Simulation summary

At the r2SCAN level, LiRhB (space group Fddd) shows a mean atomic volume of 11.9 Å3/atom.
According to r2SCAN, NaRhF6 (space group R-3, rhombohedral) has a mean atomic volume of 14.1 Å3/atom.
At the HSE06 level, Sr3N2Te (space group Pnma) shows a net spin moment of 0.00 Bohr magnetons per atom.
According to PBE, Ta3Ni2RuSi3 (space group Amm2, orthorhombic) has a volumetric mass density of 11.10 g/cm³, a decomposition energy ΔEd (compound minus competing phases) of 74 meV/atom, a cohesive energy of 6.65 eV/atom and a density of states at the Fermi level of 0.63 per eV per atom.
According to r²SCAN+rVV10, Ba(OH)F·H2O (space group Pm) has an enthalpy of formation of -2.04 eV/atom.
According to r2SCAN, Co7Be3B8 (space group P6/mmm) has a theoretical energy band gap of 0.00 eV.
According to r2SCAN, K6LaSb3 (space group C2/m, monoclinic) has a mean atomic volume of 42.2 Å3/atom.
According to r²SCAN+U+V (U and V by linear response), Li3Fe3SbO8 (space group C2/m, monoclinic) has a largest atomic magnetic moment from r²SCAN+U+V of 4.05 Bohr magnetons.
At the PBE level, HfTiSi (space group P-62m, hexagonal) shows an enthalpy of formation of -0.76 eV/atom.
According to anisotropic Eliashberg theory in PBEsol, TlSnS2 (space group P-3m1, trigonal) has a Tc (aniso. Eliashberg) of 11.0 K.
According to r²SCAN+rVV10, TaF5 (space group I4/mmm) has a shear modulus of 18 GPa and a tensile modulus of 45 GPa.
At the r2SCAN level, Ti2Pd2Sn (space group P4/mbm, tetragonal) shows a volumetric mass density of 8.36 g/cm³, a decomposition energy ΔEd (compound minus competing phases) of 73 meV/atom, a cohesive energy of 4.70 eV/atom and a density of states at the Fermi level of 0.62 per eV per atom.
At the spin-polarised G0W0@r²SCAN (with PBE+U's spin-orbit coupling added) level, CrO (space group Cmcm, orthorhombic) (start: r²SCAN) shows a r2SCAN+G0W0 band gap with SOC of 2.53 eV, a CBM exchange splitting Δex (G₀W₀/r²SCAN + SOC) of 0.00 eV and an energy of the lowest unoccupied d level above the conduction band minimum (G0W0 on r2SCAN, with SOC) of 0.00 eV.
According to r2SCAN, V3PtC (space group Pm-3m, cubic) has a maximum magnetic moment on an individual atom of 0.74 Bohr magnetons, a Js of 0.00 T, an abs((N_↑ − N_↓)/(N_↑ + N_↓)) at EF of 0.0 % and an energy of the lowest non-ferromagnetic order relative to the ferromagnetic state of -14 meV per magnetic atom.
According to PBE, CsRu2P2 (space group I4/mmm, tetragonal) has an enthalpy of formation of -0.64 eV/atom.
At the r²SCAN+U level, VReBr6 (space group R3, rhombohedral) shows a volumetric mass density of 5.06 g/cm³ and a decomposition energy ΔEd (compound minus competing phases) of 20 meV/atom.
At the r2SCAN level, K2CuO3 (space group Cmc21, orthorhombic) shows a volumetric mass density of 2.86 g/cm³ and a cohesive energy of 3.28 eV/atom.
According to r²SCAN+U+V, CoMnF4 (space group Cmmm, orthorhombic) (element: Mn) has an average linear-response Hubbard U (r2SCAN) of 4.70 eV and a r2SCAN linear-response inter-site V averaged over the ligands of 1.09 eV.
At the r2SCAN level, K2PtCl4 (space group P4/mmm, tetragonal) shows an enthalpy of formation of -1.58 eV/atom. Experimentally, it has a formation enthalpy of -1064 kJ/mol.
At the r2SCAN level, LiTiVO4 (space group Imma, orthorhombic) shows a maximum magnetic moment on an individual atom of 1.40 Bohr magnetons and a Js of 0.00 T.
At the r2SCAN level, Mg3(O2)4 (space group R-3m, rhombohedral) shows a volumetric mass density of 2.80 g/cm³, a decomposition energy ΔEd (compound minus competing phases) of 249 meV/atom and a cohesive energy of 3.92 eV/atom.
According to r²SCAN+rVV10, CrBr2F2 (space group Cmmm, orthorhombic) has an enthalpy of formation of -1.84 eV/atom.
According to r2SCAN, LaNi2Al3 (space group P6/mmm, hexagonal) has a mean atomic volume of 16.8 Å3/atom. Experimentally, LaNi2Al3 (Cmcm) has a volume of 17.06 Å³/atom (diffraction).
According to r2SCAN, NiPd2 (space group R-3m, rhombohedral) has a maximum magnetic moment on an individual atom of 1.17 Bohr magnetons, a Js of 0.00 T, an abs((N_↑ − N_↓)/(N_↑ + N_↓)) at EF of 0.0 % and an energy of the lowest non-ferromagnetic order relative to the ferromagnetic state of -13.5 meV per magnetic atom.